GaAlNP (P3m1) by PBE+D3 => mean atomic volume 16 Å3/atom
kesterite-type Cu$_2$ZnSnS$_4$, -1% axial strain in the [001] direction by DFT (PBEsol) => cell length a 5.397 Å, lattice constant c 10.65 Å, theoretical density 4.702 g/cm3, mean nearest-neighbour (NN) spacing 2.301 Å, shortest Sn–neighbor distance in the first coordination shell 2.442 Å, maximum distance from Sn to its first-shell neighbors 2.442 Å [measured: unstrained Cu2ZnSnS4 (kesterite, I-4): a = 5.427, c = 10.84 Å; unstrained Cu2ZnSnS4 (tetragonal, I-4): density = 4.49 g/cm³ (directly measured density)]
Pb$_2$HfTiO$_6$ (P4mm) by DFT (PBE) => directionally averaged hole effective mass (harmonic mean) 0.568 m₀, E − E(P4/mmm) -44.01 meV/atom
In$_2$Al$_4$P$_3$As$_3$ (Cm) by DFT (PBEsol) => mean atomic volume 23 Å3/atom
ScB4N5 (R3m) by DFT (PBEsol) => directionally averaged hole effective mass (harmonic mean) 0.747 m₀
Cs$_3$Ni$_2$F$_7$ (I4/mmm) by PBE+U => net spin moment 0.0 Bohr magnetons per atom
PbGe (F$\bar{4}$3m) by PET-OMAD-S (machine-learned potential) => mean atomic volume 32 Å3/atom
1T-FeCl$_2$, -3% biaxial strain parallel to (0001), zero out-of-plane strain by rev-vdW-DF2 => theoretical bandgap 0.0 eV
SiC (Imm2), (001) biaxial strain, ε = -4.5% by DFT (PBEsol) => mean atomic volume 10 Å3/atom [measured: unstrained SiC (R3m): volume = 10.33 Å³/atom (diffraction)]
Ce$_3$HfO$_8$ (P4/mmm), P = 4.5 GPa by DFT (PBE) => mean atomic volume 13 Å3/atom
Sc$_2$V$_2$NiAg (P4/mmm) by DFT (PBEsol) => formation energy from the elements 0.0 eV atom⁻¹
fluorite-type CoSi$_2$, -4.5% biaxial strain parallel to (001), zero out-of-plane strain by DFT (PBEsol) => lowest optical-branch frequency at the BZ center (negative for an imaginary mode) 374.3 cm^-1
cubic SrSnO$_3$, +1% axial strain in the [111] direction by DFT (PBEsol) => strain-induced change in total energy 0.874 meV/atom, uniaxial stress (tension positive) 2.081 GPa
Cr$_8$GeSi$_{13}$ (Cm) by DFT (PBE) => maximum spin magnetic moment on a single atom 0.350 μB
CdHgS$_2$ (R3m) by PET-OMAD-S (machine-learned potential) => formation energy from the elements -0.4 eV atom⁻¹
Cu$_6$TeSe$_5$ (P3m1), +2% biaxial strain parallel to (0001), zero out-of-plane strain by DFT (PBE) => strain-induced change in total energy 5.480 meV/atom, average in-plane stress (tensile positive) 2.377 GPa
cubic RuTe$_2$ by DFT (PBEsol) (remark: doubtful: the gap is so narrow that the bands may be crossed or inverted) => theoretical bandgap 0.1 eV [measured: band gap = 0.39 eV (single crystal, optical absorption)]
rhombohedral InGaAl2Se6 (R3) by MACE-MPA-0 (machine-learned potential) => mean atomic volume 22 Å3/atom
Rb$_4$NiSi$_2$O$_7$ (P$\bar{1}$) by PBE+U => mean atomic volume 19 Å3/atom
SrMgB8 (Pmn21) by DFT (PBE) => mean atomic volume 10 Å3/atom
A15 Mo3Ga (Pm-3n) by DFT (PBE) => formation energy from the elements -0.2 eV atom⁻¹ [measured: formation enthalpy = -66.4 kJ/mol, or -0.172 eV/atom (powder, high-temperature direct synthesis calorimetry)]
W2TeO9 (Cmmm), +1.5% shear strain between [001] and [010] by DFT (PBE) (remark: doubtful) => electron effective mass 0.26 m₀
Fe$_2$CoNi$_2$ (I4mm) by PW91 => net spin moment 1.5 Bohr magnetons per atom
Bi$_2$InGaO$_6$ (P$\bar{6}$m2) by MACE-MPA-0 (machine-learned potential) => bulk modulus K 134 GPa
Zn$_3$Ru$_2$ (P4$_1$32) by SevenNet-l3i5 (machine-learned potential) (remark: without LO-TO splitting) => highest phonon wavenumber at q = 0 (without LO–TO splitting) 189 cm^-1
WC-type MoP, (0001) biaxial strain, ε = -2.4% by DFT (PBE) => mean atomic volume 14 Å3/atom [measured: unstrained MoP (P-6m2): volume = 14.35 Å³/atom (diffraction)]
CoRuAl (F$\bar{4}$3m) by SevenNet-0 (machine-learned potential) => lowest optical-branch frequency at the BZ center (negative for an imaginary mode) 65.57 cm^-1
MnZnAsBr (P3m1), P = 4 GPa by SevenNet-l3i5 (machine-learned potential) => mean atomic volume 20 Å3/atom
InAl (R-3m) by RPBE => DOS near E$_F$ (about ±0.2 eV) 0.438 states/eV per atom, mean carrier speed at the Fermi energy 13.75 10⁵ m/s
SnSi$_3$O$_8$ (Cmmm), Cmm2 site ordering by DFT (PBEsol) => mean atomic volume 9 Å3/atom
Ge$_2$HfSnO$_6$ (I4/m) by HSE06@PBE => theoretical lowest direct bandgap 3.083 eV
RhAl$_3$ (Pm$\bar{3}$m) by DFT (PBEsol) (remark: without LO-TO splitting) => highest phonon wavenumber at q = 0 (without LO–TO splitting) 367 cm^-1